{"formula": "GeInNaSe4", "sg": "I-4, No. 82", "xc": "r²SCAN+rVV10", "average volume per atom [Å^3/atom]": 27.5}
{"formula": "calcium oxide", "sg": "Pm-3m, No. 221", "xc": "r²SCAN0", "average volume per atom [Å^3/atom]": 12.1, "lab value": "CaO (Fm-3m): volume = 13.91 Å³/atom (diffraction)"}
{"formula": "FeCo3Al2", "sg": "P-3m1", "xc": "r²SCAN", "average volume per atom [Å^3/atom]": 11.3}
{"formula": "Cs2Cd3S4", "sg": "Ibam", "xc": "r²SCAN+rVV10", "average volume per atom [Å^3/atom]": 28.9}
{"formula": "wurtzite-derived zinc antimony nitride", "sg": "Cmc2_1, No. 36", "xc": "r²SCAN+rVV10", "average volume per atom [Å^3/atom]": 12.8}
{"formula": "Fe2HgMn", "sg": "P4/nmm, No. 129", "xc": "r²SCAN", "average volume per atom [Å^3/atom]": 15.0}
{"formula": "Hf4NaP7U2", "sg": "P6_3/mmc, No. 194", "xc": "r²SCAN", "average volume per atom [Å^3/atom]": 20.1}
{"formula": "V3O", "sg": "C2/m", "xc": "GGA-PBEsol", "average volume per atom [Å^3/atom]": 10.9}
{"formula": "Lu4NPd2", "sg": "Fd-3m, No. 227", "xc": "r²SCAN", "average volume per atom [Å^3/atom]": 19.2}
{"formula": "GaNa3O5", "sg": "P-1, No. 2", "xc": "r²SCAN", "average volume per atom [Å^3/atom]": 12.8}
{"formula": "BiF13O3Zn7", "sg": "P2_1, No. 4", "xc": "r²SCAN+rVV10", "average volume per atom [Å^3/atom]": 11.7}
{"formula": "La2PtN2", "sg": "I4/mmm", "xc": "r²SCAN+rVV10", "average volume per atom [Å^3/atom]": 17.7}
{"formula": "Al5As9Be2Si2", "sg": "C2, No. 5", "xc": "HSE", "average volume per atom [Å^3/atom]": 21.1}
{"formula": "AlCd3Ti2", "sg": "Cmcm, No. 63", "xc": "r²SCAN", "average volume per atom [Å^3/atom]": 18.9}
{"formula": "C3O2Ti5", "sg": "C2/m, No. 12", "xc": "r²SCAN", "average volume per atom [Å^3/atom]": 9.9}
{"formula": "Dy3Pt7Ge4", "sg": "C2/m", "xc": "r²SCAN", "average volume per atom [Å^3/atom]": 17.7}
{"formula": "C2SnTa2Zr", "sg": "P-3m1, No. 164", "xc": "r²SCAN", "average volume per atom [Å^3/atom]": 15.0}
{"formula": "orthorhombic dicalcium germanide", "xc": "r²SCAN", "average volume per atom [Å^3/atom]": 27.8, "lab value": "Ca2Ge (P63mc): volume = 31.39 Å³/atom (diffraction)"}
{"formula": "calcium manganite", "sg": "R-3c, No. 167", "xc": "r²SCAN+U", "average volume per atom [Å^3/atom]": 10.3}
{"formula": "C2Re3Tc", "sg": "P-6m2, No. 187", "xc": "r²SCAN", "average volume per atom [Å^3/atom]": 11.5}
{"formula": "inverse spinel magnesium aluminate", "sg": "P4_122, No. 91", "xc": "r²SCAN", "average volume per atom [Å^3/atom]": 9.2, "lab value": "MgAl2O4 (Fd-3m): volume = 9.87 Å³/atom (diffraction)"}
{"formula": "B2Li3N2", "sg": "Immm, No. 71", "xc": "r²SCAN+rVV10", "average volume per atom [Å^3/atom]": 7.8}
{"formula": "BeCu2GeSe4", "sg": "I-4, No. 82", "xc": "r²SCAN+rVV10", "average volume per atom [Å^3/atom]": 20.0}
{"formula": "Al2MnSi", "sg": "P4/nmm, No. 129", "xc": "r²SCAN", "average volume per atom [Å^3/atom]": 13.0}
{"formula": "Ba2Na6SrTe6", "sg": "R-3, No. 148", "xc": "r²SCAN+rVV10", "average volume per atom [Å^3/atom]": 35.2}
{"formula": "As2Ga4PSb", "sg": "Pmn2_1, No. 31", "xc": "r²SCAN+rVV10", "average volume per atom [Å^3/atom]": 23.2}
{"formula": "Sr2IrGa", "sg": "Amm2", "xc": "r²SCAN", "average volume per atom [Å^3/atom]": 28.3}
{"formula": "AsGa2HgP3Sn", "sg": "Cm, No. 8", "xc": "r²SCAN+rVV10", "average volume per atom [Å^3/atom]": 23.1}
{"formula": "Cs2In2Se6Si", "sg": "I4/mcm, No. 140", "xc": "r²SCAN+rVV10", "average volume per atom [Å^3/atom]": 33.7}
{"formula": "layered perovskite rubidium lanthanum tantalate", "xc": "HSE", "average volume per atom [Å^3/atom]": 15.4}
{"formula": "Hf5Te2", "sg": "I4/mmm, No. 139", "xc": "r²SCAN+rVV10", "average volume per atom [Å^3/atom]": 24.1}
{"formula": "indium(I) chloride", "sg": "Pm-3m, No. 221", "xc": "r²SCAN+rVV10", "average volume per atom [Å^3/atom]": 26.8, "lab value": "InCl (P213): volume = 29.56 Å³/atom (diffraction)"}